Computed values

At the r²SCAN level, Na3TaO4 (sodium orthotantalate) in I-43m shows a volume of 12.1 Å³/atom.
According to r²SCAN, KSn2F5 (potassium pentafluorodistannate(II)) in P3 has a net magnetic moment μ of 0.00 μB/atom.
At the r²SCAN level, PdRhLiGe in Pnma shows an enthalpy of formation of -0.62 eV/atom.
At the r²SCAN level, CaNbO2N (calcium niobium oxynitride) in Cc shows a net magnetic moment μ of 0.00 μB/atom.
At the r²SCAN level, RaTeI in P4bm (gap: HSE06, wavelength: 589, thickness: 500) shows a computed EP at the smallest direct gap of 0.63 eV.
According to r²SCAN, LuCs2F5 in Cm has a volume of 21.3 Å³/atom.
According to LDA, KHS (potassium sulfhydrate) in R3m has an attenuation length at a wavelength of 30.4 nm from time-dependent DFT of 71.8 nm, an attenuation length at a wavelength of 58.4 nm from time-dependent DFT of 15.2 nm, a reflectance at a wavelength of 30.4 nm from time-dependent density functional theory of 0.41 %, a reflectance at a wavelength of 58.4 nm from time-dependent density functional theory of 3.0 % and an optical penetration depth at 30.4 nm divided by that at 58.4 nm of 4.7.
At the anisotropic Eliashberg theory in PBEsol level, Ac3CaP2Te2 in R-3m shows a critical temperature within the anisotropic Migdal–Eliashberg formalism of 0.0 K.
According to r2SCAN, for one domain at 0 K, BaTaNbO6 in Pc has a magnitude of d33 along [001] of 4.3 pC/N.
According to r²SCAN, HgPbF4 in P4/mmm has a net magnetic moment μ of 0.00 μB/atom.
According to r2SCAN+rVV10, averaged at 300 K, AgSbI4 in P2/m has an average hole effective mass of 1.27 m_0.
At the the Wannier-Mott model (on r2SCAN's masses and permittivity) level, Ag3LiO2 in Ibam shows an exciton radius in the hydrogenic Wannier-Mott model of 9.1 Å and a Wannier-Mott exciton binding energy of 0.118 eV.
According to r²SCAN, BaB2O4 in P21/c has a volume of 14.1 Å³/atom. Experiment gives BaB2O4 (R3c) a volume of 13.70 Å³/atom (153 K, diffraction).
According to r2SCAN+rVV10, TaCs3Se4 in Pnma has an enthalpy of formation of -1.41 eV/atom.
According to r²SCAN, cerussite (lead(II) carbonate) in Pnma has a computed VBM–CBM gap of 3.82 eV. Experimentally, it has a band gap of 4.4 eV.
At the r2SCAN+rVV10 level, In2PbSe4 in Cccm shows a conduction-band density of states effective mass of 1.30 m_0, a minimum directional electron effective mass of 0.39 m_0, an electron effective mass in the heaviest direction of 0.76 m_0, a splitting between the lowest and next conduction bands at the conduction band minimum of 0.95 eV, a hole density-of-states effective mass of 2.01 m_0 and a hole effective mass in the lightest direction of 0.79 m_0.